DFT results

[r²SCAN+rVV10] face-centered cubic Pd: second-order elastic constant C44 = 69.98 GPa; vs experimental value: C44 71.2 GPa (0 K, low-temperature limit)
[DFT (PBE)] anduoite (RuAs2): θD^el = 462.6 K
[MACE-MPA-0 (machine-learned potential)] CuGaO2 (R3m), -1.5% biaxial strain in the (0001) plane: E_strain = 3.729 meV per atom, average in-plane stress (σxx + σyy)/2 (tensile > 0) = -2.955 GPa
[DFT (PBEsol)] rhombohedral Mo2 Ni9 Ti1 (#160): V/N = 11.4 Å³/atom